First-principles data

C₆F₄I₂ (space group P2₁/c, #14), (001)-plane biaxial strain: +2% by HSE06+D3 → volume per atom 18.9 Å^3/atom; vs experimental value: unstrained C6F4I2 (P21/c): volume = 17.39 Å³/atom (180 K, diffraction)